Task: estimate the DFT-LDA result for the (112̄0) surface plane of Pd₂HfP₂ [P3̄m1, #164] (3.9 Å thick) (remark: doubtful: it includes the strain energy of another functional's geometry).
Answer: surface energy 1.45 J/m²

Task: estimate the hybrid DFT (HSE06) result for the (100) surface of CrRh [Cmmm] (8.6 Å film).
Answer: density of states within about 0.2 eV of the Fermi level 0.804 states/eV per atom

Q: What does MS-PBEl give for Pt substituting for Cu in Sc2Cu2In [P4/mbm] (1 in 12)?
A: The density of states within about 0.4 eV of the Fermi level is 0.627 states/eV per atom.

Task: estimate the HSE12s result for RbHgF2Br [P21/m].
Answer: calculated band gap 4.03 eV

Task: estimate the PBEsol+DMFT result for Pd₂CaO₄ [I4₁/a, #88].
Answer: largest lasting moment of a d shell in the paramagnet 0.181 μB and largest instantaneous moment of a d shell 1.151 μB

Q: What does DFT (PBEsol) give for the (10-10) surface of HfAgZn [P-62m] (13.4 Å film)?
A: The density of states within about 0.2 eV of the Fermi level is 0.762 states/eV per atom.

Q: What does DFT (PBEsol) give for iridium incorporated on the bismuth sublattice in trirutile-type MgBi2O6 (1 out of 8) (remark: doubtful)?
A: The net spin moment of the cell is 0.444 μB and the largest spin moment on one atom is 0.198 μB.

Task: estimate the DFT-LDA result for a (010) film of Ga₂HgSe₂ (~9 Å thick ({11-20} of the parent hexagonal lattice), outermost Se replaced by Te).
Answer: electron affinity 4.42 eV

Task: estimate the DFT (PBEsol) result for the Sr_{Rh} defect in RhTi₂ [I4/mmm, #139] (1/9 substitution).
Answer: substitution energy 5.84 eV

Q: What does DFT (r2SCAN) give for Zn₈Hg₂S₂Te₅Se₃ [C2, #5]?
A: The mean distance from Se to its 4 nearest neighbours is 2.543 Å and the mean distance from Te to its 4 nearest neighbours is 2.656 Å.

Q: What does DFT (r2SCAN) give for the Mn_{Ti} defect (site 2 of 2) in D024 Pd₃Ti [P6₃/mmc, #194] (1/12 substitution)?
A: The lattice constant a is 5.515 Å, the lattice constant c is 8.967 Å, the mean distance from the doped site to its 12 nearest neighbours is 2.783 Å and the change in volume per atom is 0.052 %.

Task: estimate the PET-OMat-S (machine-learned potential) result for CaMg5AlGa [C2/c] (remark: doubtful: the cell and its end members may not have kept one structure).
Answer: energy of mixing from CaMg5Ga2 and CaMg5Al2 in the Immm structure 7.511 meV/atom

Q: What does hybrid DFT (HSE06) give for the N_{S} defect in lanthanum sulfofluoride [P4/nmm, #129] (1/8 substitution)?
A: The calculated widest gap near the Fermi level is 2.183 eV, the calculated gap between filled and empty levels is 2.183 eV, the net spin moment of the cell is 1 μB and the largest spin moment on one atom is 0.872 μB.
As measured, undoped LaSF (P4/nmm) has a band gap of 2.8 eV (optical absorption edge).

Q: What does DFT (PBEsol) give for NiRuSrSi₂ [I4̄m2, #119]?
A: The lowest optical phonon at the zone centre (negative if imaginary) is 150.0 cm⁻¹.

Task: estimate the r²SCAN+D3(BJ) result for the I_{Te} defect (6-fold site) in Bi2Te3-type indium sesquitelluride (1/21 substitution) (remark: doubtful: the cells may differ in a second way, such as a distortion that only some of them made, so their differences needn't come from the stated change).
Answer: lattice constant a 4.306 Å, lattice constant c 30.74 Å and change in volume per atom 6.681 %

Q: What does DFT (r2SCAN) give for the (001) surface plane of barium titanium oxide [P2₁/m, #11] (6.3 Å thick)?
A: The ionization potential is 5.33 eV.